DFT results

GFN1-xTB (tight binding) run on MoSnPt3Se10 in P3m1 (remark: without LO-TO splitting) finished: top zone-centre optical mode = 236 1/cm
PBEsol run on RuCu3Ti5 in #119 finished: V/N = 16 Å3/atom
PBEsol run on TaMnNi5Rh in #47, +0.8% [010] uniaxial strain finished: V/N = 12 Å3/atom
PBEsol run on FePd3 in Pmmn, spins 90° spiral finished: magnetic moment = 0.0 Bohr magnetons per atom; vs lab value: FePd3 (Pm-3m): saturation moment per atom 1.147 μB (experimental moment per unit cell)
PBEsol+DMFT run on HfZrMoTiO8 in #16, +1.6% [010] uniaxial strain finished: long-time d-shell moment in the paramagnet (maximum over sites) = 1.777 μ_B, max. instantaneous d moment = 2.135 μ_B
LDA run on C8H8OS2 in #2, +1% (001) biaxial strain finished: reciprocal of the direction-averaged inverse hole effective mass = 4.000 m₀
PET-OMat-S (machine-learned potential) run on Ti2PdNi3Al2 in #156 finished: formation energy from the elements = -0.6 eV/atom
HSE06 run on Rb2KAu3Bi2 in #166, [0001], [11-20] shear strain component = +4.5% finished: calculated minimum direct band gap = 1.533 eV, reciprocal of the direction-averaged inverse hole effective mass = 0.361 m₀, strain energy = 0.772 meV atom⁻¹, shearing stress = 0.305 GPa
PET-OMat-S (machine-learned potential) run on TaTiCo6 in Pmm2 finished: V/N = 12 Å3/atom
PBEsol run on Y2S2Te in #71 finished: V/N = 29 Å3/atom
HSE06+D3 run on Sc2BiSbSe6 in Cm, +1.5% shear strain between [001] and [010] (remark: doubtful: the k-points may have missed a band edge, or a crossing of bands) finished: calculated electronic band gap = 1.5 eV
Hartree-Fock run on C2H6Hg in #14, under 2 GPa finished: calculated electronic band gap = 11.1 eV